PBE predicts that hexagonal Mn₃LaAs₃ in P6₃/mmc, no. 194 has a magnetic moment per atom of 0.00 Bohr magnetons per atom.
PBEsol predicts that rhombohedral Cu₂Pt₂Co in R3m, no. 160 (+3% [11-20] uniaxial strain, lateral dimensions fixed) has a magnetic moment per atom of 0.40 Bohr magnetons per atom.
PBE predicts that tetragonal NiSnPF in P4/mmm, no. 123 (at a pressure of 8 GPa) has a magnetic moment per atom of 0.18 Bohr magnetons per atom.
PBEsol predicts that tetragonal Pb₂FeSrS₆ in I-42m, no. 121 (remark: doubtful) has a magnetic moment per atom of 0.36 Bohr magnetons per atom.
revPBE predicts that tetragonal Zn₃Mn in P4/mmm, no. 123 ((100) plane strained biaxially by +0.75%) has a magnetic moment per atom of 0.00 Bohr magnetons per atom.
PBE gives Nb6Cr4Fe7C5 in C2/m a magnetic moment per atom of 0.14 Bohr magnetons per atom.
SCAN gives rhombohedral GaAg₄Mn₂Si in R-3m, no. 166 a magnetic moment per atom of 1.07 Bohr magnetons per atom.
r²SCAN gives orthorhombic TaMn₂Na₃O₆ in Fddd, no. 70 a magnetic moment per atom of 0.00 Bohr magnetons per atom.
r²SCAN predicts that tetragonal NbNiNaO₄ in P4₃22, no. 95 has a magnetic moment per atom of 0.00 Bohr magnetons per atom.
LDA predicts that tetragonal Fe₂K₃Cl₇ in I4/mmm, no. 139 has a magnetic moment per atom of 0.67 Bohr magnetons per atom.
PBEsol predicts that a 2D sheet of vanadium disulfide (VS₂) has a magnetic moment per atom of 0.28 Bohr magnetons per atom.
PBEsol predicts that monoclinic Co₃Fe₄Mn in Pm, no. 6 has a magnetic moment per atom of 2.16 Bohr magnetons per atom.
PBE+U predicts that monoclinic TlV₃O₇ in P2₁/m, no. 11 has a magnetic moment per atom of 0.18 Bohr magnetons per atom.
BLYP predicts that cubic FeBaO₃ in Pm-3m, no. 221 (AFM, alternating (110) planes) has a magnetic moment per atom of 0.00 Bohr magnetons per atom. Experiment gives FeBaO3 (cubic perovskite, Pm-3m) a saturation moment per atom of 0.7 μB (powder, in a saturating field, magnetisation).
SCAN predicts that tetragonal NiCoFe₂ in P4/mmm, no. 123 has a magnetic moment per atom of 2.11 Bohr magnetons per atom.
PBE gives MoCo2Al in Fm-3m (+3% uniaxial strain along [001]) a magnetic moment per atom of 0.60 Bohr magnetons per atom.